Simulation summary

C13H10N4O5 (C2), under biaxial strain of -3% in the (010) plane by r2SCAN+D3(BJ) => mean atomic volume 9.2 Å³ per atom; vs experiment: unstrained C13H10N4O5 (C2): volume = 9.89 Å³/atom (120 K, diffraction)
ScTaS4 (P2/m) by HSE06+D3 => mean atomic volume 21.6 Å³ per atom
Pd3V (P6_3/mmc) by PET-OMat-S (machine-learned potential) => mean atomic volume 14.7 Å³ per atom; vs experiment: Pd3V (I4/mmm): volume = 14.34 Å³/atom (diffraction)
TiMgBr6 (R-3) by DFT-PBEsol => mean atomic volume 26.3 Å³ per atom
germanium selenide (P6_3/mmc), at 0.5 GPa by PET-OMat-S (machine-learned potential) => mean atomic volume 23.1 Å³ per atom; vs experiment: GeSe (Pnma) at ambient pressure: volume = 22.91 Å³/atom (diffraction)
NbZrO4 (R-3m), +2% uniaxial strain parallel to [0001] by DFT-r2SCAN => mean atomic volume 10.7 Å³ per atom
Co2Ir2Ru (P-3m1), parallel spin configuration by vdW-DF2 => mean atomic volume 14.2 Å³ per atom
CrZr2HfC4 (P-1), P-1 site ordering by MACE-MPA-0 (machine-learned potential) => mean atomic volume 11.9 Å³ per atom
GeSiO3 (P2/c) by SCAN+rVV10 (remark: doubtful: the cell isn't fully relaxed) => mean atomic volume 13.8 Å³ per atom
Pb7Se3Te4 (R3m) by DFT-r2SCAN => mean atomic volume 32.5 Å³ per atom
Cd2Sn4S3Te3 (P3m1) by PET-OMat-S (machine-learned potential) => mean atomic volume 27.3 Å³ per atom
Al4PdSc5 (P4/mmm) by vdW-DF2 => mean atomic volume 19.7 Å³ per atom